Simulation summary

Crystal; Space group; Case; Functional; Remark; Result; measured
Zn4SSe2Te; No. 156; -; HSE06; -; calculated E_g 1.4 eV; -
GaZnPdSr; No. 160; -; PET-OMat-S (machine-learned potential); -; enthalpy of formation -0.5 eV per atom; -
Sn2S3Te; No. 6; -; r2SCAN; doubtful: it includes the strain energy of another functional's geometry; enthalpy of formation -0.4 eV per atom; -
Ag3Rb2FrAs2; No. 166; -; MS0; -; calculated E_g^dir 1.583 eV; -
Ga2AuV; No. 123; -; PBEsol; -; "C44 -6.91 GPa; intraband plasma frequency ω_p (isotropic average) 3.989 eV; intraband plasma frequency ω_p (E ∥ ab) 4.195 eV; free-carrier plasma energy in the c direction 3.541 eV; (ρλ)_avg over directions 16.34 10⁻¹⁶ Ω m²; basal-plane resistivity scaling figure of merit (ρ_0λ) 14.58 10⁻¹⁶ Ω m²"; -
Sn3SiGe4; No. 25; at 1.5 GPa; r2SCAN; without LO-TO splitting; highest Γ-point phonon frequency 363 cm^-1; -
PtY2Te; No. 166; -; PBEsol; -; mean atomic volume 26 Å^3/atom; -
1T-TaS2; P-3m1; -; LDA; -; lowest optical-branch frequency at the BZ center (negative for an imaginary mode) 232.1 cm^-1; -
Hg5SeTe4; No. 44; -; r2SCAN; -; calculated E_g 0.0 eV; -
MnAuO2; No. 12; -; HSE06; not the ground state; maximum spin magnetic moment on a single atom 3.546 μ_B; -
VYO4; No. 63; -; TM; -; enthalpy of formation -3.0 eV per atom; -
tetragonal WO3; No. 130; -; PET-OMAD-S (machine-learned potential); -; mean atomic volume 14 Å^3/atom; volume = 13.74 Å³/atom (diffraction)
HfW2TiO8; Cmmm; -; PET-OMAD-S (machine-learned potential); -; lowest optical-branch frequency at the BZ center (negative for an imaginary mode) 77.03 cm^-1; -
Cd4MgSe3Te2; No. 160; -; PBEsol; -; enthalpy of formation -0.6 eV per atom; -
HfPt2S3Se3; Cm; -; r2SCAN+D3(BJ); without LO-TO splitting; highest Γ-point phonon frequency 337 cm^-1; -
Zn2CuLa; No. 160; -; MACE-MPA-0 (machine-learned potential); -; lowest optical-branch frequency at the BZ center (negative for an imaginary mode) 67.66 cm^-1; -
Mo3NbTa2; No. 166; -; HSE06; -; calculated E_g 0.0 eV; -
Sn2VSe4Te2; No. 12; -; r2SCAN+rVV10; not the ground state; Sn-site bond length averaged over the 6 nearest neighbours 2.802 angstrom; -
AlHf2N3; No. 71; -; r2SCAN; without LO-TO splitting; highest Γ-point phonon frequency 664 cm^-1; -
In2Al2AsSb3; P-4m2; -; LDA; doubtful: the gap is so narrow that the bands may be inverted; CBM effective mass 0.03 m₀; -
Sn3AuSr; No. 107; -; LDA; -; N(E) within ~0.2 eV of E_F 0.282 states/eV per atom; -
Pd2SeS3; P-3m1; -; rVV10; -; "C33 56.23 GPa; C44 23.41 GPa; maximum zone-centre vibrational frequency of the computational cell 307.3 cm^-1; mixing enthalpy with respect to P-3m1 PdSe2 and P-3m1 PdS2 0.235 meV atom⁻¹; Poisson's ratio (Voigt–Reuss–Hill average) 0.293"; -
CsIS3; No. 160; -; HSE06; -; mean atomic volume 36 Å^3/atom; -
Ag2CdSc; No. 99; -; LDA; -; enthalpy of formation -0.2 eV per atom; -
MgBaO2; No. 152; -; PBEsol; -; "lowest optical-branch frequency at the BZ center (negative for an imaginary mode) 76.70 cm^-1; average lattice thermal conductivity at room temperature 4.025 W/(m K); lattice thermal conductivity perpendicular to the c axis at room temperature 3.961 W/(m K); lattice thermal conductivity in the c direction at room temperature 4.152 W/(m K); average lattice thermal conductivity of the isotopically pure crystal at room temperature 4.041 W/(m K)"; -
RhPt; No. 187; -; HSE06; -; calculated E_g 0.0 eV; -
CsKSb2STe2Se; P1; -; TPSSh; doubtful: it includes the strain energy of another functional's geometry; mixing enthalpy with respect to P1 K2Sb2STe2Se and P1 Cs2Sb2STe2Se -8.944 meV atom⁻¹; -
Bi4Al2Ga3Sb; No. 1; -; r2SCAN+D4; -; "N(E) within ~0.4 eV of E_F 0.040 states/eV per atom; mixing enthalpy with respect to C2 Ga3Al2Sb5 and C2 Ga3Al2Bi5 4.039 meV atom⁻¹"; -
α-GeSe; Pnma; -; rVV10; -; mean atomic volume 25 Å^3/atom; volume = 22.57 Å³/atom (diffraction)
InTlK2Cl8; No. 82; -; HSE06; doubtful: it includes the strain energy of another functional's geometry; mixing enthalpy with respect to I41/a KTlCl4 and I41/a KInCl4 0.098 meV atom⁻¹; -
GaIn4MgO8; No. 160; -; HSE06; -; mean atomic volume 13 Å^3/atom; -
cubic perovskite TiBaO3; -; -; PBEsol; -; "mean clamped-ion dielectric constant 6.726; static refractive index n(0) averaged over directions 2.594; linear birefringence (e-ray index minus o-ray index) 0.000"; "refractive index = 2.42 (cubic, mean index); TiBaO3 (P4mm): electronic permittivity = 5.8 (square of refractive index), size of the birefringence = 0.07 (single crystal)"